Crystal	Symmetry	Case	experiment	Method	Remark	Result
terbium mercury oxide (Tb2HgO4)	C2/m	-	-	r²SCANh	-	optical permittivity ε_opt 4.21; minimum optical phonon frequency at q = 0 57 cm-1; highest optical phonon frequency for q → 0 including the nonanalytic term 734 cm-1
nickel tungsten oxide (NiWO4)	P2_1/c	-	NiWO4 (P2/c): ordered moment 2.25 μB (for Ni, by neutron diffraction, on a single crystal)	r²SCAN	-	maximum local magnetic moment 1.62 Bohr magnetons; magnetization 0.00 T; E(lowest non-FM order) − E(FM) -12 meV per magnetic atom
yttrium iridium oxide (Y3IrO)	Cmcm	-	-	vdW-DF-cx	-	volume per atom 19.8 A^3/atom
strontium calcium tungsten nitride (SrCa2WN4)	Pbca	-	-	Boltzmann equation in r²SCAN	-	coherence fraction κC/(κP + κC) at 300 K from r2SCAN BTE calculations 19.90 %; ⟨Γ/ω⟩ (phonon BTE, r2SCAN, 300 K) 2.59 %
TiVPbC	P-3m1	-	-	isotropic Eliashberg theory in PBEsol	-	Tc (isotropic Migdal–Eliashberg) 0.2 K
Cs2NbF6	P-3m1	-	-	r²SCAN	the magnetic order is undecided	magnetic moment per atom 0.00 μB per atom
La3SiSb	Pnma	-	-	r²SCAN+rVV10	-	calculated density 5.80 g cm⁻³; formation energy ΔEcp relative to the most competing phases 45 meV/atom; cohesive energy 5.03 eV per atom; density of states at the Fermi energy 0.66 per eV per atom
Li5Sr3Ag2	P4/mbm	-	-	r²SCAN	-	magnetic moment per atom 0.00 μB per atom
Fe2Pt3Al intermetallic	P4/mmm	(103) facet	-	r²SCAN	-	work function 4.87 eV
GeSCl2	Pnna	-	-	HSE	-	calculated Eg^dir 4.51 eV
Ag2CdGeS4	Pmn21	-	-	HSE	-	magnetic moment per atom 0.00 μB per atom
LaPd8Cu4	I4/mmm	(110) surface	-	r²SCAN	-	surface energy 1.62 J m-2
ordered Zr0.25Ti0.75N	Cmmm	-	-	GGA-PBEsol	-	calculated density 6.06 g cm⁻³; formation energy ΔEcp relative to the most competing phases 49 meV/atom; density of states at the Fermi energy 0.41 per eV per atom
calcium holmium zirconium nitride (CaHo2ZrN4)	I-4m2	(001) facet	-	r²SCAN	-	surface energy 1.15 J m-2
Sc10As3Te3	P-62m	-	-	r²SCAN	-	maximum local magnetic moment 0.24 Bohr magnetons; magnetization 0.00 T; magnitude of the spin polarization at the Fermi level 0.00 %; E(lowest non-FM order) − E(FM) -4 meV per magnetic atom
SbO2(OH)	Fdd2	-	-	HSE	-	calculated VBM–CBM gap 3.16 eV
calcium aluminum oxide (Ca6Al2O)	C2/m	(100) facet	-	r²SCAN	-	surface energy 0.66 J m-2
SrZn2Sb2	P-3m1	start: PBEsol	-	G0W0@PBEsol	-	PBEsol+G0W0 quasiparticle lifetime of electrons 2 eV above the Fermi level 14.8 fs; PBEsol+G₀W₀ inelastic mean free path (IMFP) of 2 eV electrons 8.3 nm; τh at 2 eV (G₀W₀, PBEsol starting point) 9.5 fs; hole IMFP at 2 eV from PBEsol-based G0W0 4.4 nm; PBEsol+G₀W₀ inelastic mean free path (IMFP) of 5 eV electrons 1.8 nm
LaPN2	C2/c	-	-	phonons at Γ and the response to a field (r²SCAN)	-	static relative permittivity supplied to AMSET 15.3; effective polar phonon energy 49 meV
bismuth indium sulfide (Bi3In5S12)	P-1	(20-1) facet	-	r²SCAN	-	surface energy 0.37 J m-2
Zn3In2Te6	R3	-	-	AMSET without the carriers' screening of phonons (r²SCAN's bands fitted to HSE06's, with spin-orbit coupling)	-	relative contribution of polar optical phonons to hole scattering in the pure crystal at 900 K 93 %; thermoelectric power factor (PF) anisotropy ratio, best/worst axis, with hole doping optimized for the best axis (AMSET, T = 900 K) 1.2; AMSET best-axis power factor S²σ at optimal hole doping at 900 K 15.3 μW/(cm K²); σ (p = 10¹⁹ cm⁻³, 900 K, AMSET) 23 S/cm; hole mobility at p = 10¹⁹ cm⁻³ and 900 K (AMSET) 14 cm2/V·s
Ta3WSe2S6	Imm2	-	-	rev-vdW-DF2	-	volume per atom 19.5 A^3/atom
Mg2MnF6	P42/mnm	-	-	HSE06, on the structure from r²SCAN+U, of the electrons alone, at long wavelengths	-	linear birefringence 0.020; refractive index n 1.427
Pd6SnSb	P4/mmm	-	-	r²SCAN	-	formation energy from the elements -0.43 eV per atom
rubidium tin arsenide (RbSn3As3)	Pnma	-	-	HSE	-	calculated Eg^dir 1.19 eV
caesium silver indium chloride double perovskite	-	-	volume 28.68 Å³/atom (213 K, diffraction)	r²SCAN	-	volume per atom 29.1 A^3/atom
Sc3InS6	I41/amd	-	-	r²SCAN+rVV10	-	m*_DOS,e 0.39 m_e; valence-band DOS effective mass 5.15 m_e; minimum energy separation to the next conduction band for states near the CBM 0.35 eV; electron effective mass in the lightest direction 0.38 m_e; maximum directional electron effective mass 0.48 m_e; splitting between the spin-up and spin-down conduction band minima 0.00 eV
NaInSn2	P212121	temperature: 300, bands: hse06, carriers: electrons, doping: 19	-	strained cells' levels (r²SCAN, without spin-orbit coupling)	-	electron deformation potential 1.9 eV
KTbSe4	P4/nbm	-	-	r²SCAN	4f moments left out	magnetic moment per atom 0.00 μB per atom
sodium tin arsenide (NaSn2As2)	R-3m	-	-	optB86b-vdW	-	magnetic moment per atom 0.00 μB per atom
barium hafnium oxide (Ba4Hf3O10)	I4/mmm	-	-	r²SCAN	-	lattice thermal conductivity κa at 300 K from r2SCAN BTE calculations 5.36 W m-1 K-1; b-axis lattice thermal conductivity at 300 K from the Boltzmann transport equation with r2SCAN 5.36 W m-1 K-1; lattice thermal conductivity along the c axis at 300 K (BTE, r2SCAN) 2.83 W m-1 K-1; MFP below which phonons contribute 50% of κ_lat at 300 K (r²SCAN, BTE) 13.0 nm; mean κ_lat at 300 K with no phonon–isotope scattering (r2SCAN phonon BTE) 4.52 W m-1 K-1; relative weight of four-phonon processes in the scattering of heat-conducting phonons at 300 K (r2SCAN Boltzmann transport) 13.9 %
BaGe2O5	Cmce	-	-	r²SCAN, averaged at 300 K, over all directions	-	direction-averaged hole mass 2.57 m_e